1. Ca2Cu4SeS3 (Cm, no. 8): GGA-PBEsol polycrystalline longitudinal elastic wave velocity v_l 5.066 km/s, polycrystalline transverse sound velocity 2.565 km/s, Θ_D (elastic) 332.3 K
2. Au2CrO2 (P-3m1), -1% biaxial strain in the (0001) plane: HSE volume 12.9 A^3/atom
3. Pd2Fe7 (P-31m, no. 162): PET-OMat-S (machine-learned potential) (remark: without LO-TO splitting) highest optical phonon frequency at Γ 259 cm^-1
4. PbGe2Si5 (I-42m, no. 121): AM05 VRH shear modulus G 48.73 GPa, Hill Young's modulus E_H 119.5 GPa, C11 120.5 GPa, C12 47.48 GPa, C13 49.04 GPa, C33 120.8 GPa
5. SiC (silicon carbide) (Imm2, no. 44), under 4 GPa: r²SCAN lowest zone-center optical phonon frequency (negative if imaginary) 323.6 cm^-1, average lattice thermal conductivity at room temperature 298.1 W/mK, isotopically pure lattice thermal conductivity κ_pure at room temperature, averaged over x, y and z 325.0 W/mK; vs experimental value: SiC (6H, P63mc): thermal conductivity = 4.9 W/(cm K) (293 K, doping 1e17 cm-3)
6. Ca4Co2NiPtN4 (Fmmm, no. 69): OFR2 formation energy per atom -0.77 eV per atom
7. Li2TiCl6 (R-3): SG4 directional harmonic mean hole mass ⟨1/m_h*⟩⁻¹ 1.602 m₀
8. SrAgIBr5 (P1, no. 1): rev-vdW-DF2 (remark: doubtful: it includes the strain energy of another functional's geometry) formation energy per atom -1.06 eV per atom
9. VIr3 (Pm-3m, no. 221): optB88-vdW lowest zone-center optical phonon frequency (negative if imaginary) 112.5 cm^-1
10. Zn6S5Te (P3m1, no. 156): PET-OMat-S (machine-learned potential) bulk modulus B 59 GPa
11. ordered W0.5Mo0.5Se2 (Cm, no. 8), under 4 GPa: HISS calculated E_g (direct) 1.831 eV; vs experimental value: W0.5Mo0.5Se2 (alloy, P63/mmc) at ambient pressure: smallest direct gap = 1.6 eV (80 K, reflectance)
12. SrMgHfPt2 (I-4m2, no. 119): HSE12s calculated bandgap energy 0.00 eV
13. Sc2CS (R3m, no. 160), (0001)-plane biaxial strain: -1%: vdW-DF volume 15.7 A^3/atom
14. Hf3Ga5 (Pmmm, no. 47): HSE bulk modulus B 112 GPa
15. Li2GeSe3 (Imm2, no. 44), (001)-plane biaxial strain: -1%: GGA-PBEsol energy relative to the unstrained structure 0.633 meV/atom, direction-averaged in-plane stress σ_ip (positive for tension) -0.443 GPa
16. Hf2AlSi2 (Immm): MACE-MPA-0 (machine-learned potential) lowest zone-center optical phonon frequency (negative if imaginary) 69.28 cm^-1